DFT results

## Cs2LiInCl6 (space group R-3m)
DFT-PBEsol results
cell volume per atom: 27.4 Å³/atom
measured: volume 28.02 Å³/atom (diffraction)

## HgZn3S2Se2 (space group Cm)
PET-OMAD-S (machine-learned potential) results
compression modulus: 65 GPa

## tetragonal WMoO6 (space group P4cc)
DFT-PBEsol results
ΔE_f: -2.11 eV per atom

## Li2CaSiO4 (space group I-42m)
DFT (r2SCAN) results
computed lowest direct band-gap energy E_dir: 6.749 eV

## LiAlS2 (space group R3m), (11-20) surface, 7.5 Å film
vdW-DF-cx results
valence band maximum below the vacuum level: 6.03 eV

## SbAsP2 (space group P1), sheet, 1 layer
SevenNet-l3i5+D3(BJ) (machine-learned potential) results
energy of cleavage: 0.68 J/m²

## cubic RuPtAl2 (space group Fm-3m), Cu at the Pt position, 1 out of 8
DFT-PBEsol results
electronic density of states near the Fermi level (within about 0.4 eV): 0.323 states/eV per atom

## Sb4TeS5, 2D slab
HSE06+D3(BJ) results
computed band gap E_g: 1.29 eV

## hexagonal SnC (tin monocarbide) (space group P63mc), neutral missing C atom (site 2 of 3), 36-atom supercell
DFT-PBEsol results
avg. 1NN radial relaxation around the defect (+ outward, − inward): -0.097 Å
maximum atomic displacement in the host lattice: 0.100 Å

## CuPt-ordered InAlP2 (space group R3m), (11-20) surface, 4.0 Å film
DFT-PBE results
electron affinity: 3.66 eV

## AlB2-type titanium diboride, Mo at the Ti position, 1 out of 8
DFT-PBE results
remark: doubtful: it includes the strain energy of another functional's geometry
ΔE_sub: 1.88 eV

## pyrite-type ruthenium diselenide
WC results
computed band gap E_g: 0.17 eV
measured: band gap 0.9 eV

## monoclinic CoNiGeSi (space group P21/m)
optB88-vdW results
electronic density of states near the Fermi level (within about 0.2 eV): 0.428 states/eV per atom

## trigonal BiI3 (bismuth(III) iodide) (space group P-31m), 2D slab, layer count 1
PBE+D3(BJ) results
computed lowest direct band-gap energy E_dir: 2.678 eV
measured: bulk BiI3 (R-3): smallest direct gap 1.96 eV (single crystal, spectroscopic ellipsometry)

## orthorhombic Al2O3 (aluminum(III) oxide) (space group Pbcn), (100) surface plane, 10.6 Å thick
SevenNet-l3i5+D3(BJ) (machine-learned potential) results
surface energy: 1.81 J/m²
measured: Al2O3 (phase not stated): mean surface energy 0.905 J/m² (polycrystal)

## orthorhombic HfO2 (hafnium(IV) oxide) (space group Pca21), neutral missing Hf atom, 24-atom supercell, Hf-rich conditions
DFT-PBEsol results
formation energy E_f: 16.51 eV